Computed values

Compound  Symmetry  Method  Remark  Volume per atom [A^3/atom]  experimental value
indium gallium aluminum arsenide InGaAlAs₃  #156  PET-OMat-S (machine-learned potential)  -  25.6  -
In16Se11S  Pm  SevenNet-0 (machine-learned potential)  doubtful: it relaxed to a cell whose proportions differ from the given one's by over 8%  29.3  -
PbSn4SeTe4  I4mm  DFT (PBE)  -  32.8  -
HfO₁₂Sn₂Sr₄Zr  #87  DFT (PBEsol)  -  13.5  -
AuAg intermetallic  #187  SevenNet-0 (machine-learned potential)  -  18.1  -
HgMgTe2  R3m  SevenNet-0+D3(BJ) (machine-learned potential)  -  34.0  -
sodium lithium carbide NaLiC₂  #44  PET-OMat-S (machine-learned potential)  -  15.6  -
Fe₂Co₅ intermetallic  #12  EAM (force field)  -  11.2  -
Ba2TiSnO6  P4/mmm  DFT (PBEsol)  -  13.4  -
corundum-type Ti2O3  R-3c  PET-OMat-S (machine-learned potential)  -  10.6  volume = 10.44 Å³/atom (diffraction)
GeIn₂MoS₈  #119  SevenNet-0 (machine-learned potential)  -  43.9  -
Y2Fe3CoB4  C222  DFT (PBEsol)  -  11.8  -
SSeSr₂  #123  PET-OMat-S (machine-learned potential)  -  29.6  -
hcp Mg  #194  DFT-LDA  -  21.6  volume = 23.79 Å³/atom (diffraction)
Al₂As₃Ga₂P  #6  MACE-MPA-0 (machine-learned potential)  -  22.9  -
ZrGe2Si3N8  Pm  MACE-MPA-0 (machine-learned potential)  -  12.4  -
B₂ClLaO₄  #2  DFT (PBEsol)  -  13.3  volume = 13.53 Å³/atom (diffraction)
MoNbSSe₃  #156  PBE+D3(BJ)  -  19.7  -
AsClK₂Na₂  #31  PET-OMat-S (machine-learned potential)  -  31.4  -
tin germanide Sn₃Ge  #9  PET-OMAD-S (machine-learned potential)  -  28.5  -
GaIn3Sb4  Pmm2  PET-OMat-S+D3(BJ) (machine-learned potential)  -  33.4  -
GeSiTi  #43  SevenNet-0 (machine-learned potential)  -  15.1  -
tungsten titanium oxide WTiO₄  #65  DFT (PBEsol)  -  10.7  -
Al₃In intermetallic  #139  DFT (PBE)  -  19.2  -
Ta₃Ti intermetallic  #225  DFT (PBE)  -  18.0  -
Ge₂O₈SiZr  #6  rigid-ion Morse (force field)  -  9.9  -
barium tantalum niobium oxide Ba₅Ta₂Nb₂O₁₅  #164  r2SCAN meta-GGA  -  14.4  -
LaLuY2O6  Cm  DFT (PBEsol)  -  13.8  -
CdSeTeZn  #8  PET-MAD-S 1.6 (machine-learned potential)  -  28.6  -
Cd₂STe₂Zn  #44  DFT-LDA  -  27.8  -
scandium aluminum indium nitride ScAl₂InN₄  #65  DFT (PBE)  -  10.6  -
scandium gallium nitride Sc₃GaN₄  #139  r2SCAN meta-GGA  -  11.0  -